First-principles data

Formula & Symmetry & Case & Functional & Remark & Result & experiment \\
\hline
Li2InAlSeS3 & P1 & -1.6% biaxial strain in the (001) plane & BEEF-vdW & - & strain energy 1.715 meV/atom; mean in-plane stress (negative in compression) -0.739 GPa & - \\
Al$_2$Hg$_2$Sr & I4/mmm & - & DFT-PBEsol & - & E$_f$ -0.38 eV/atom & - \\
AlIrZrMg & F$\bar{4}$3m & - & PET-OMat-S (machine-learned potential) & - & bulk elastic modulus 139 GPa & - \\
CdCaGe & P4/nmm & - & HSEsol & - & calculated band-gap energy 0.00 eV & - \\
SnS & Cmc2$_1$ & -1.5% isotropic strain within the (001) plane & LDA (VWN) & - & calculated minimum direct band gap 1.106 eV & unstrained SnS (alpha-SnS, orthorhombic Pnma): smallest direct gap 1.3 eV (single crystal, 300 K, spectroscopic ellipsometry) \\
Cu$_2$RuSc$_3$ & P4/mmm & - & PET-OMat-S (machine-learned potential) & - & frequency of the lowest Γ-point optical mode (negative values denote imaginary frequencies) 94.62 cm-1 & - \\
Pb$_2$HgBeAs$_4$ & I$\bar{4}$2m & - & DFT-HSE06 & - & calculated band-gap energy 0.00 eV & - \\
AuPtScMg & F$\bar{4}$3m & constrained to the MgScPtCu lattice & AM05 & - & density of states within about 0.2 eV of the Fermi energy 0.453 states/eV per atom; Fermi-surface average of v$_F$ 8.304 10⁵ m/s & - \\
ordered NaTaSe$_{0.5}$S$_{1.5}$ & P3m1 & - & DFT-PBEsol & - & Θ$_D$ (elastic) 351.2 K & - \\
ceria (CeO$_2$) & Fm$\bar{3}$m & -3% isotropic strain within the (110) plane & DFT-r2SCAN & - & ε(0) 25.5 & unstrained CeO2 (Fm-3m): static permittivity 26 (bulk) \\
ScRbTe$_2$ & R$\bar{3}$m & - & DFT (LDA) & - & E$_f$ -1.27 eV/atom & - \\
InZn$_4$La & Cmmm & constrained to the LaCu$_4$In lattice & DFT-PBEsol & - & electron-phonon mass enhancement parameter λ 0.242; mean free path of electrons at room temperature 14.33 nm & - \\
Pd5Sn & C2 & - & DFT-HSE06 & - & E$_f$ -0.48 eV/atom & - \\
SrZnO2 & Pnma & - & rigid-ion Morse (force field) & - & average volume per atom 13.9 Å³ per atom & volume 13.90 Å³/atom (diffraction) \\
AuNiTi$_2$ & P4mm & - & SCAN & doubtful: it includes the strain energy of another functional's geometry & E$_f$ -0.47 eV/atom & - \\
Ir$_2$Nb$_2$Ca & I4/mmm & - & DFT (LDA) & - & average volume per atom 19.8 Å³ per atom & - \\
MoNaO$_2$ & R$\bar{3}$m & - & DFT (LDA) & - & density of states within about 0.2 eV of the Fermi energy 0.255 states/eV per atom; Fermi-surface average of v$_F$ 6.377 10⁵ m/s & - \\
Cd$_2$Pt$_4$YCa$_3$ & C2 & - & PET-OMAD-S (machine-learned potential) & - & E$_f$ -0.83 eV/atom & - \\
PtSeS & P2/m & - & rVV10 & - & frequency of the lowest Γ-point optical mode (negative values denote imaginary frequencies) 25.14 cm-1 & - \\
Sc$_3$MgO & Pm$\bar{3}$m & shear strain of +4.5% between the [110] and [001] directions & DFT-PBEsol & - & density of states within about 0.2 eV of the Fermi energy 0.576 states/eV per atom; strain energy 8.493 meV/atom; τ$_{shear}$ 3.424 GPa & - \\
WNi4 & I4/m & - & PET-OMAD-S (machine-learned potential) & - & average volume per atom 11.3 Å³ per atom & volume 11.67 Å³/atom (diffraction) \\
Ti$_2$Hf$_2$N$_3$ & I4/mmm & - & MACE-MPA-0 (machine-learned potential) & without LO-TO splitting & top zone-centre optical mode 607 cm-1 & - \\
Zn$_6$CdS$_7$ & R3m & - & Stillinger-Weber (force field) & - & elastic stiffness coefficient c$_{44}$ 23.74 GPa; VRH Poisson's ratio 0.346; longitudinal acoustic velocity (polycrystalline average) 5.160 km s⁻¹; polycrystalline shear wave velocity 2.503 km s⁻¹; Θ$_D$ (elastic) 306.2 K & - \\
ordered Ta$_{0.5}$Nb$_{0.5}$As$_{0.5}$P$_{0.5}$ & Pmm2 & - & DFT-PBEsol & - & density of states within about 0.2 eV of the Fermi energy 0.094 states/eV per atom & - \\